Crystal; Symmetry; System; Theory; Remark; V/N [Å³/atom]; observed
2H-WTe2; P63/mmc; -; r2SCAN+rVV10+SOC; -; 26; -
CdZn₃S₂Se₂; P3m1; -; PBE; -; 23; -
InGaS3; R3c; -; PBE; -; 21; -
h-yttrium orthoferrite; P6₃/mmc; biaxial ε∥ = +4.5%, (0001) plane; MACE-MPA-0 (machine-learned potential); not the ground state; 14; unstrained YFeO3 (Pnma): volume 11.19 Å³/atom (diffraction)
NbSi₄C₅; I4̄m2; -0.5% [001] uniaxial strain; SevenNet-0 (machine-learned potential); -; 11; -
W₃Ge₂Si₄; Cm; biaxial ε∥ = +2.25%, (001) plane; PET-OMat-S (machine-learned potential); -; 15; -
Ag4OI2; I4/mmm; -; SevenNet-l3i5 (machine-learned potential); -; 23; -
chalcopyrite copper aluminum disulfide; -; +2% [100] uniaxial strain; PBE; -; 19; unstrained CuAlS2 (I-42d): volume 18.38 Å³/atom (diffraction)